Computed values

When TiGe₃N₄O₂ (P1, No. 1) is calculated with PBEsol, the mean high-frequency relative permittivity is 4.548 and the isotropically averaged refractive index n(λ → ∞) is 2.132. We ran TPSSh on NaIn2GaI4 (P2/m) and found that its calculated E_g is 1.90 eV. When β-cristobalite SiO₂ (I4̄2d, No. 122) (+2% strain applied along the [110] axis) is calculated with optB88-vdW, the volume is 13.7 Å3/atom. In experiments on unstrained SiO2 (P3221), the volume is 12.57 Å³/atom (diffraction). When BaSnHgO₂Cl₂ (Cm, No. 8) (at the lattice parameters of SnPbHgO₂Cl₂) is calculated with HSE06, the calculated smallest direct gap is 3.508 eV. When Cr4Te5Se3 (R3) is calculated with r2SCAN+rVV10, the net magnetization is 0.90 μ_B/atom. When FeSi-type RuGe is calculated with SevenNet-0 (machine-learned potential) (remark: without LO-TO splitting), the maximum zone-center phonon frequency (no LO-TO splitting) is 222 1/cm. When Sc₂SSe₂ (C2/m, No. 12) is calculated with r²SCAN, the lowest zone-center optical phonon frequency (negative if imaginary) is 102.1 1/cm, the Tr(κ_L)/3 at 300 K is 4.592 W/mK and the isotropic average of the lattice thermal conductivity tensor at 300 K in the absence of isotopic disorder is 4.657 W/mK. We ran PET-OMat-S (machine-learned potential) on LaScO2S (P4mm) and found that its bulk elastic modulus is 90 GPa.